DFT results

## Y₆TlS₄ (Cmcm)
r²SCAN results
formation energy from the elements: -1.79 eV/atom

## Sc5Ge4 (Pnma), (100) surface
r²SCAN results
WF: 3.70 eV

## NiMg₂La (Cmcm)
r²SCAN results
atomic volume: 22.3 Å³/atom
expt.: volume = 22.75 Å³/atom (diffraction)

## NaCs₂AsBr₆ (Fm3̄m)
HSE results
calculated energy band gap: 3.19 eV